DFT results

crystal; space group; case; theory; remark; result; expt.
MoRu3Al2; Cmmm; -; PET-OMat-S (machine-learned potential); -; B_0 220 GPa; -
La4Ti3O12; R-3; +2.4% (11-20) biaxial strain; r²SCAN; without LO-TO splitting; highest optical phonon frequency at Γ 733 1/cm; -
B4As3P; Cm; -; RPA@r2SCAN; -; ΔE_mix vs. P63mc BAs and P63mc BP 15.71 meV/atom; -
HfSn2Te6; P-3m1; +2% (0001) biaxial strain; r2SCAN+SOC; -; N(E) within ~0.2 eV of E_F 0.224 states/eV per atom; -
Au4Pd3; I4/mmm; -; r²SCAN; doubtful; N(E) within ~0.2 eV of E_F 0.567 states/eV per atom; -
ordered Sr3As0.5P1.5; Cm; -; PET-MAD-S 1.6 (machine-learned potential); doubtful: it relaxed to a cell whose proportions differ from the given one's by over 8%; "Voigt–Reuss–Hill shear modulus 17.50 GPa; VRH Young's modulus 44.79 GPa; highest Γ-point phonon frequency of the simulation cell 242.3 1/cm; ΔE_mix vs. P-3m1 Sr3P2 and P-3m1 Sr3As2 1.728 meV/atom; Poisson's ratio (Voigt–Reuss–Hill average) 0.280; polycrystalline P-wave velocity 3.974 km s⁻¹"; -
Mg5ZnO6; P-3m1; +1.5% biaxial strain in the (0001) plane; revM11; -; calculated E_g 11.32 eV; -
TiMoSi; P4/nmm; -; r²SCAN; -; volume 15.4 Å³/atom; -
Ba3CoO6; C2/m; -; GGA-PBEsol; -; volume 15.4 Å³/atom; -
AlGa3N2PAs; Cm; -; GGA-PBEsol; -; volume 15.7 Å³/atom; -
LuRhH6; R-3m; -; SG4; without LO-TO splitting; highest optical phonon frequency at Γ 2010 1/cm; -
ordered AlSb0.75As0.25; P21; -; DFT-LDA; doubtful: it includes the strain energy of another functional's geometry; ΔH_f -0.13 eV/atom; -
MgY2SiO6; R-3; -; PET-OMat-S (machine-learned potential); without LO-TO splitting; highest optical phonon frequency at Γ 741 1/cm; -
CsSbO2; C2/c; -; HSE; -; ΔH_f -1.48 eV/atom; -
MgAg2SiS4; I-42m; -; HSE; -; calculated E_g 2.66 eV; -
ordered In0.4Al0.6As0.4Sb0.6; R3m; -; HSE; -; calculated E_g 0.26 eV; -
CsLuTe2; R-3m; -; DFT-LDA; -; volume 35.1 Å³/atom; -
K4PtP2S8; P-1; -; HSE; -; ΔH_f -0.96 eV/atom; -
GeNb2GaSb2; P-4m2; -; HSE; -; frequency of the lowest Γ-point optical mode (negative values denote imaginary frequencies) 111.5 1/cm; -
Rb2MgZnSTe2; Cm; -; DFT-LDA; -; CBM effective mass 0.20 m_0; -
NiPtF6; R-3; -; optB86b-vdW; -; maximum local spin moment 1.610 μ_B; -
ordered RbLiZn0.5Cd0.5Se2; C222; -; HSE; -; calculated min. direct gap 2.708 eV; -
CsSbSe2; R3m; -; HSE; -; volume 32.6 Å³/atom; CsSbSe2 (P21/c): volume 35.65 Å³/atom (diffraction)
La2AgAuIn2Ga4; C2; -; SevenNet-0 (machine-learned potential); -; volume 22.8 Å³/atom; -
ordered W0.5Mo1.5Nb; P4/mmm; -; PET-OMAD-S (machine-learned potential); -; "elastic constant C44 63.03 GPa; Poisson's ratio (Voigt–Reuss–Hill average) 0.344; polycrystalline P-wave velocity 5.397 km s⁻¹; polycrystalline shear wave velocity 2.633 km s⁻¹; elastic Debye temperature θ_D 349.2 K"; -
Th2N2ClF; R3m; -; SCAN+rVV10; -; calculated E_g 2.23 eV; -
LaAgZn2; R-3m; -; PET-OMat-S (machine-learned potential); doubtful: it relaxed to a cell whose proportions differ from the given one's by over 8%; "elastic constant C44 19.01 GPa; Poisson's ratio (Voigt–Reuss–Hill average) 0.386; polycrystalline P-wave velocity 3.138 km s⁻¹; polycrystalline shear wave velocity 1.354 km s⁻¹; elastic Debye temperature θ_D 162.6 K"; -
ordered Sn0.5Ge0.25Si0.25; P3m1; -; HSE; without LO-TO splitting; highest optical phonon frequency at Γ 436 1/cm; -
TiP-type zirconium monoarsenide; -; pressure: 5 GPa; LDA (VWN); -; N(E) within ~0.2 eV of E_F 0.308 states/eV per atom; -
Pb2CdTeO6; Fm-3m; -; GGA-PBEsol; without LO-TO splitting; highest optical phonon frequency at Γ 758 1/cm; -
Ga7P4As3; R3m; -; GGA-PBEsol; doubtful; static dielectric constant ε_0 13.8; -
Zn3Se2Te; Imm2; -; GGA-PBEsol; -; volume 24.1 Å³/atom; -